MgCdZn2O4 (space group Amm2), Ag substituting for Cd, 1 in 4 by MS2 => net μ_spin per cell 1 μ_B, highest spin magnetic moment among all atomic sites 0.340 μ_B
Ge₃H, 2D sheet by DFT-PBE => ionization potential 4.39 eV
Al₂PAs (space group Cm) by PET-OMAD-S (machine-learned potential) => volume 21.6 A^3/atom
(100) TiMo surface (space group Cmmm), t_film = 7.8 Å by DFT-PBEsol => DOS near EF (about ±0.2 eV) 1.217 states/eV per atom
AlIn₂P₂As (space group I-4m2), Ge_As, 1 out of 5 by DFT-PBEsol => a-axis lattice constant 4.079 Å, lattice parameter c 17.65 Å, avg. dopant–NN distance (4 neighbors) 2.576 Å, volume change per atom 0.130 %
Cu3Pt (space group Pm-3m) by DFT-PBEsol => a-axis lattice constant 3.668 Å; vs experiment: a = 3.682 Å (ordered Cu3Au type)
3R-MoSSe (space group R3m), Cl_Se, 25% Cl substitution by DFT (LDA) => calculated width of the largest electronic gap close to EF 0.472 eV, calculated HOMO-LUMO gap 0.000 eV; vs experiment: MoSSe (P3m1): optical gap 1.78 eV (film, 1 layer, 0 K, photoluminescence of the neutral exciton)
Pb₂MoWO₈ (space group I-4) by LAK => volume 15.3 A^3/atom
Li₃NbS₄ (space group P-43m), Cu_Li, 1 out of 12 by DFT-r2SCAN => calculated width of the largest electronic gap close to EF 2.438 eV, calculated HOMO-LUMO gap 2.438 eV
(11-20) SrMgSeTe surface (space group R3m), t_film = 8.7 Å by MACE-MPA-0 (machine-learned potential) => surface energy γ 0.43 J/m2
Ge2Si3C3Sn2 (space group P3m1), neutral Li interstitial, 30-atom cell, from the pure elements by SevenNet-0 (machine-learned potential) => E_f -0.14 eV
Mo2STe3 (space group P3m1), Sb substituting for S, 1 in 4 by TPSS => calculated HOMO-LUMO gap 0.000 eV
ZrTiPt2Te8 (space group P2/m), Bi substituting for Te (site 2 of 4), 12.5% Bi by r2SCAN+D3(BJ) => DOS near EF (about ±0.4 eV) 0.449 states/eV per atom
Al₅As₄Sb (space group R3m) by DFT-PBEsol => directionally averaged hole effective mass (harmonic mean) 0.269 m0, arithmetic mean of the Voigt and Reuss shear moduli 36.54 GPa, polycrystalline Young's modulus (Hill) 92.81 GPa, C11 122.4 GPa, C12 42.36 GPa
(110) TiReFeCo surface (space group P4mm), t_film = 6.2 Å by PET-OMat-S (machine-learned potential) => surface energy γ 2.36 J/m2
(001) MoSi2-type Au₂Al surface, t_film = 13.1 Å by DFT-PBEsol => average nearest-neighbor distance 2.716 Å, slab thickness between the outermost nuclei 11.49 Å, smallest interatomic separation 2.675 Å
(010) Ti₂CuAl₃ surface (space group Cm), t_film = 7.7 Å by DFT-PBE => DOS near EF (about ±0.2 eV) 0.985 states/eV per atom
NaLiSi4N6 (space group Cm) by DFT-PBEsol => average distance from Na to its 5 nearest neighbors 2.405 Å, average distance from Li to its 5 nearest neighbors 2.341 Å
galena (PbS) (space group Fm-3m) by WC => calculated VBM–CBM gap 0.37 eV; vs experiment: band gap 0.41 eV (bulk)
Li2GeSeS2 (space group Cc) by AM05 (remark: doubtful: it includes the strain energy of another functional's geometry) => mixing enthalpy with respect to Cc Li₂GeS₃ and Cc Li₂GeSe₃ 10.01 meV atom⁻¹
(110) Fe₂CoNi surface (space group P4/mmm), t_film = 6.1 Å by MEAM (force field) => surface energy γ 2.12 J/m2
carbon (C) (space group Fmmm), neutral Hᵢ, periodic cell with 24 atoms by DFT (LDA) (remark: doubtful) => net μ_spin per cell 0.293 μ_B, highest spin magnetic moment among all atomic sites 0.017 μ_B
(11-20) ScAgS₂ surface (space group R3m), t_film = 7.4 Å by DFT-HSE06 => calculated VBM–CBM gap 2.78 eV
2H-lead iodide (space group P-3m1), 2D sheet, 1L by HSE06@PBE => calculated VBM–CBM gap 3.26 eV; vs experiment: bulk PbI2 (P-3m1): band gap 2.3 eV
1T-SnSe2 (space group P-3m1), sheet, 4 layers by PBE+D3(BJ) => average nearest-neighbor distance 2.728 Å, thickness d from the bottommost to the topmost atom 21.22 Å, average layer spacing d_avg 6.009 Å
(001) γ-CuTi-type ZrAg surface, t_film = 6.5 Å by DFT-PBEsol => DOS near EF (about ±0.2 eV) 2.078 states/eV per atom
Bi₂OS₂ (space group P4/nmm) by HSE06@PBE => calculated VBM–CBM gap 1.24 eV; vs experiment: band gap 0.99 eV (tetragonal layered, CeOBiS2 type, powder, diffuse reflectance)
Ge₃Si₃N₈ (space group R-3m), S_N (next to 2 Ge and 2 Si), 1 out of 16 by DFT-r2SCAN (remark: doubtful) => substitutional energy 3.94 eV
ruthenium dioxide (RuO₂) (space group P4₂/mnm), neutral Oᵢ, Ru-rich case, periodic cell with 24 atoms by DFT-PBE => E_f 4.59 eV
Ge3SSeTe, sheet by rev-vdW-DF2 (remark: doubtful) => electron affinity 5.73 eV
magnesium germanium nitride (MgGeN₂) (space group R-3m), (10-10) facet, t_film = 4.3 Å by DFT-PBE => E_vac − EF 4.76 eV
HfSn₃Se₈, 2D sheet by DFT-PBEsol => electron affinity 5.73 eV